DFT results

MACE-MPA-0 (machine-learned potential) gives Ti2FeIr2PdAl2 [P-4m2, no. 115] a lowest zone-centre optic mode frequency (negative when imaginary) of 81.22 cm^-1.
hybrid DFT (HSE06) gives Y2Ge2O7 [C2/m, no. 12] (remark: without LO-TO splitting) a highest phonon wavenumber at q = 0 (without LO–TO splitting) of 977 cm^-1.
MACE-MPA-0 (machine-learned potential) gives ordered Mg0.25Cd0.75S0.75Te0.25 [Pmn21, no. 31] a bulk modulus of 45 GPa.
HISS gives VCuAl2 [P4/mmm, no. 123] a V/N of 13 Å3/atom.
vdW-DF-cx gives ZrS2 [R-3m] a lowest zone-centre optic mode frequency (negative when imaginary) of 154.0 cm^-1.
DFT (LDA) gives KSr2AsO [P4/mmm, no. 123] a computed bandgap energy of 0.6 eV.
DFT (LDA) predicts that MgYCo4 [F-43m, no. 216] (remark: doubtful) has a V/N of 13 Å3/atom.
PBEsol+SOC predicts that CrSnO2 [P63/mmc] (+1.5% biaxial strain in the (11-20) plane) has a maximum atom-resolved spin moment of 2.837 Bohr magnetons and a maximum absolute site-resolved orbital moment m_orb of 0.037 Bohr magnetons.
hybrid DFT (HSE06) predicts that TaRuCo [P63/mmc, no. 194] (pressurized to 6 GPa) has a computed bandgap energy of 0.0 eV.
hybrid DFT (HSE06) gives Pt2AgZn [P4/mmm, no. 123] (pressurized to 6 GPa) (remark: doubtful) a ⟨v_F⟩ of 12.06 10⁵ m/s.
DFT (LDA) predicts that wurtzite-derived Zn2PN3 has a computed bandgap energy of 3.2 eV. Measurements on it find a band gap of 4.2 eV (powder, N K-edge X-ray emission and absorption spectroscopy).
PET-OMat-S (machine-learned potential) gives Sc4Al3N7 [R3m, no. 160] a lowest zone-centre optic mode frequency (negative when imaginary) of 93.38 cm^-1, a κ_l,avg (300 K) of 11.35 W/m-K, a 300 K lattice thermal conductivity (LTC) transverse to the c axis of 12.02 W/m-K, a κ_L along the c axis at 300 K of 9.993 W/m-K and an orientation-averaged phonon thermal conductivity at 300 K for isotopically pure material of 11.35 W/m-K.
DFT (r2SCAN) gives cristobalite-type PNO [I212121, no. 24] (uniaxial strain ε = +1.6% along [100]) a lowest zone-centre optic mode frequency (negative when imaginary) of 223.4 cm^-1, a mean high-frequency relative permittivity of 3.021 and a n_avg (long-wavelength limit, mean over directions) of 1.738.
r2SCAN+D3(BJ)+SOC gives K2Li2TiSe4 [C222] (on the lattice of K2Li2TiTe4) a computed minimum vertical band gap of 2.269 eV.
PET-OMat-S (machine-learned potential) gives AuCu2Sn [I-4m2, no. 119] a V/N of 16 Å3/atom.
DFT (r2SCAN) gives Sr2Sc2O5 [C2/m, no. 12] (in the unit cell of Ba2Sc2O5) a computed minimum vertical band gap of 3.869 eV.
DFT (PBEsol) predicts that BaAu2GeSe4 [I222, no. 23] (in the unit cell of BaAu2SiSe4) (remark: doubtful: the gap is so narrow that the bands may be crossed or inverted) has a computed minimum vertical band gap of 0.055 eV.
hybrid DFT (HSE06) predicts that Cs2MgC2O6 [R-3m, no. 166] has a formation energy of -1.9 eV/atom.
SevenNet-0 (machine-learned potential) gives Zr2V3Al [R-3m] a C44 of 12.72 GPa, a Poisson's ratio (Hill) of 0.442, a polycrystalline P-wave velocity of 4.982 km s⁻¹, a shear sound speed (polycrystalline) of 1.602 km s⁻¹ and a Debye temperature from elastic wave velocities of 210.5 K.
DFT (PBEsol) gives ZnGaAlS2O2 [C2, no. 5] a formation energy of -1.4 eV/atom.
MS1 predicts that ordered RhGa0.25Al0.75 [P4/mmm, no. 123] has a V/N of 13 Å3/atom.
DFT (LDA) predicts that gamma-MoC [P-6m2, no. 187] ((10-10) in-plane biaxial strain of +3%) has a D(E) averaged from about 0.2 eV below to about 0.2 eV above E_F of 0.222 states/eV per atom, a ⟨v_F⟩ of 5.282 10⁵ m/s, an E(ε) − E(0) of 45.30 meV/atom and an average in-plane stress (tensile positive) of 23.16 GPa.
DFT (r2SCAN) predicts that ScY2P [R-3m, no. 166] has a D(E) averaged from about 0.2 eV below to about 0.2 eV above E_F of 1.381 states/eV per atom, a ⟨v_F⟩ of 2.011 10⁵ m/s, a direction-averaged Drude plasma frequency of 2.724 eV, an ω_p (basal plane) of 2.614 eV, a c-axis unscreened plasma energy of 2.931 eV and a product of resistivity and electron mean free path, averaged over directions of 15.91 10⁻¹⁶ Ω m².
DFT (r2SCAN) gives AuBC4N4 [P-43m, no. 215] (remark: doubtful) a directionally averaged hole effective mass (harmonic mean) of 3.096 m_e.